DFT results

crystal & symmetry & system & theory & remark & calculated optical gap [eV] & measured \\
\hline
trigonal europium magnesium antimonide EuMg₂Sb₂ & P3̄m1 & at the r2SCAN+rVV10 geometry & r²SCAN+rVV10 with independent particles and HSE06's gap, where absorption reaches 1 per μm & by direct transitions alone, 0.72 eV above the indirect gap & 1.75 & - \\
orthorhombic Ga1 S9 Sb1 Sm4 & Aea2 & with r2SCAN cell and atomic positions & G0W0 and the Bethe-Salpeter equation, for the lowest exciton, which may be dark or indirect & 4f levels left out & 3.17 & optical gap = 2.23 eV (orthorhombic) \\
cubic lithium copper titanium sulfide LiCu₃TiS₄ & P4̄3m & with r2SCAN cell and atomic positions & r²SCAN with independent particles and HSE06's gap, where absorption reaches 1 per μm & by direct transitions alone, 0.47 eV above the indirect gap & 3.05 & band gap = 2.23 eV (powder, diffuse reflectance) \\
aeschynite-type calcium metatantalate & - & with r2SCAN cell and atomic positions & r²SCAN with spin-orbit coupling, by independent particles and with the shift to HSE06's gap, where absorption reaches 1 per μm & - & 5.24 & CaTa2O6 (phase not stated): band gap = 4.0 eV \\
pyrite-type platinum diarsenide & - & with r2SCAN cell and atomic positions & r²SCAN with independent particles and HSE06's gap, where absorption reaches 1 per μm & by direct transitions alone, 0.83 eV above the indirect gap & 1.44 & band gap = 0.5 eV (polycrystal, thermal gap, approximate, sintered sample, resistivity vs temperature) \\
orthorhombic bismuth thiophosphate (BiPS₄) & Ibca & at the r2SCAN+rVV10 geometry & G0W0 and the Wannier-Mott model, for the lowest exciton, which may be dark or indirect & with the binding by the Wannier–Mott model & 2.41 & - \\
monoclinic germanium phosphide & C2/m & at the r2SCAN+rVV10 geometry & G0W0 and the Wannier-Mott model, for the lowest exciton, which may be dark or indirect & estimated for the indirect exciton, with the direct one at 1.39 eV, and with the binding by the Wannier–Mott model & 1.19 & band gap = 0.9 eV \\
trigonal calcium zinc phosphide CaZn₂P₂ & P3̄m1 & with r2SCAN cell and atomic positions & r²SCAN with independent particles and HSE06's gap, where absorption reaches 1 per μm & by direct transitions alone, 1.10 eV above the indirect gap & 2.62 & - \\
triclinic potassium gold tin sulfide K₂Au₂SnS₄ & P1̄ & at the r2SCAN+rVV10 geometry & G0W0 and the Bethe-Salpeter equation, for the lowest exciton, which may be dark or indirect & estimated for the indirect exciton, with the direct one at 3.09 eV & 2.84 & band gap = 2.78 eV \\
orthorhombic cesium copper zirconium sulfide CsCuZrS₃ & Cmcm & with r2SCAN cell and atomic positions & r²SCAN with independent particles and HSE06's gap, where absorption reaches 1 per μm & - & 1.55 & band gap = 1.42 eV (diffuse reflectance) \\
cubic rubidium hexabromotellurate & - & at the r2SCAN+rVV10 geometry & r²SCAN+rVV10 with independent particles and HSE06's gap, where absorption reaches 1 per μm & by direct transitions alone, 0.34 eV above the indirect gap & 2.76 & optical gap = 2.0 eV (300 K, diffuse reflectance) \\
hexagonal lanthanum oxysulfide & - & with r2SCAN cell and atomic positions & r²SCAN with independent particles and HSE06's gap, where absorption reaches 1 per μm & by direct transitions alone, 0.52 eV above the indirect gap & 4.63 & - \\